Simulation summary

BiInAuNi3 (space group P3m1); PBEsol; bulk resistivity × MFP, c direction 21.33 10⁻¹⁶ Ω m²
NbSb2 (space group C2/m), -1.2% biaxial strain in the (010) plane; r2SCAN; total energy per atom referenced to zero strain 4.911 meV/atom; average in-plane normal stress (+ tensile, − compressive) -2.782 GPa
ordered Hf0.25Zr0.75O2 (space group P2); MACE-MPA-0 (machine-learned potential); bulk modulus B_0 155 GPa
TiTaCo6 (space group P4/mmm), +1.5% uniaxial strain along [100]; PBEsol; DOS within ~0.2 eV of E_F 1.137 states/eV per atom; total energy per atom referenced to zero strain 1.760 meV/atom; uniaxial stress (tension positive) 3.541 GPa
Cs2CdPbF6 (space group Fm-3m); PET-MAD-S 1.6 (machine-learned potential); cell volume per atom 20 Å^3/atom
CuS2 (space group Cmcm), at 20 GPa; LDA (VWN); DOS within ~0.2 eV of E_F 0.401 states/eV per atom
Pd6SiGe2 (space group P-6); TPSS (remark: doubtful: it includes the strain energy of another functional's geometry); ΔE_f -0.6 eV atom⁻¹
GaScO3 (space group P63/mmc); mBJ; hole conductivity effective mass (directional harmonic mean) 1.293 m_0
HgMnSe2 (space group R3m); r2SCAN (remark: not the ground state; doubtful: it includes the strain energy of another functional's geometry); ΔE_f -0.6 eV atom⁻¹
Cs2AuBiI6 (space group P4/mmm); PBE (remark: doubtful); DOS within ~0.2 eV of E_F 0.140 states/eV per atom
W3MoS4Se4 (space group Pm), -0.75% uniaxial strain along [010]; r²SCAN+rVV10; hole conductivity effective mass (directional harmonic mean) 0.758 m_0
TaRb3O8 (space group I-42m), -1.2% uniaxial strain along [100]; r2SCAN; cell volume per atom 17 Å^3/atom [experimental value: unstrained TaRb3O8 (I-42m): volume 16.76 Å³/atom (diffraction)]
ZnSnSSe, free-standing 2D crystal; WC; computed minimum direct band gap 0.665 eV
WHfN2 (space group P-6m2), at 8 GPa; SevenNet-0 (machine-learned potential); cell volume per atom 10 Å^3/atom
VWO4 (space group Cmmm); LDA; lattice constant a 6.582 Å; b-axis lattice constant 6.720 Å; unit-cell edge length c 2.705 Å; density 8.292 g/cm3; average distance from each atom to its closest neighbor 1.912 Å; minimum distance from V to its nearest neighbors 1.901 Å
3R-MoS2; rev-vdW-DF2 (remark: without LO-TO splitting); maximum zone-center phonon frequency (no LO-TO splitting) 457 cm^-1 [experimental value: MoS2 (P63/mmc): highest zone-centre phonon 470 cm⁻¹ (300 K, infrared reflectivity)]
ordered PbS0.2Te0.8 (space group I4/mmm); r2SCAN; cell volume per atom 33 Å^3/atom
rocksalt BaS, +2% uniaxial strain along [001]; PBEsol (remark: without LO-TO splitting); maximum zone-center phonon frequency (no LO-TO splitting) 152 cm^-1 [experimental value: unstrained BaS (Fm-3m): highest zone-centre phonon 150 cm⁻¹ (infrared reflection TO mode)]
AlBC (space group P-6m2); PBE; DOS within ~0.2 eV of E_F 0.170 states/eV per atom; average Fermi velocity 9.972 10⁵ m/s
RuO4 (space group C2/c), +1.5% biaxial strain in the (100) plane; r²SCAN+D3(BJ) (remark: doubtful); hole conductivity effective mass (directional harmonic mean) 4.277 m_0
Sr2GaTaO6 (space group I4/m), +1% biaxial strain in the (001) plane, other dimensions held; PBE; lowest zone-centre optic mode frequency (negative when imaginary) -46.14 cm^-1; one-third of the trace of the high-frequency dielectric tensor 4.541; direction-averaged n(0) 2.131; double refraction (n_e − n_o) 0.010
TiSi (space group Cmmm); r2SCAN; cell volume per atom 14 Å^3/atom
AgLiB2C2 (space group P-3m1); PET-OMat-S (machine-learned potential) (remark: without LO-TO splitting); maximum zone-center phonon frequency (no LO-TO splitting) 1081 cm^-1
Ni8CoFe3 (space group P2/m); MACE-MPA-0 (machine-learned potential); ΔE_f -0.1 eV atom⁻¹